We ran revPBE+D3 on Mg2Si in No. 225 and found that its longitudinal sound velocity is 7.85 km/s, its transverse sound velocity v_t is 4.95 km/s and its Θ_D is 596 K. Measurements on it find a Debye temperature of 450 K (300 K). We ran RPBE on TbMnO3 in No. 62 and found that its cell length a is 6.034 Å, its b-axis lattice constant is 7.424 Å and its lattice parameter c is 5.362 Å. In the lab, it shows a = 5.293, b = 5.838, c = 7.402 Å (orthorhombic perovskite, Pbnm setting, on the paper's own axes). When L12 YPt3 is calculated with GGA-PBEsol, the ΔH_f is -0.99 eV atom⁻¹. Experimentally, it has a formation enthalpy of -347.6 kJ/mol (direct synthesis calorimetry). We ran PBE0 on FeSiO3 orthopyroxene and found that its Fe spin moment is 3.49 μ_B. We ran r2SCAN+D3 on LiSrAlF6 in P-31c and found that its ΔH_f is -3.89 eV atom⁻¹. When B2 TlCl is calculated with r2SCANh (remark: without LO-TO splitting), the highest optical phonon frequency at Γ is 45 cm^-1. Experimentally, TlCl (Pm-3m) has a zone-centre TO phonon of 63 cm⁻¹ (infrared reflectivity oscillator fit). When B2 CoAl in No. 221 is calculated with RPBE, the bulk modulus B_0 is 170 GPa. Measurements on it find a bulk modulus of 162 GPa (CsCl type). When LaCu2 in No. 191 is calculated with HSE06+D3, the ΔH_f is -0.14 eV atom⁻¹.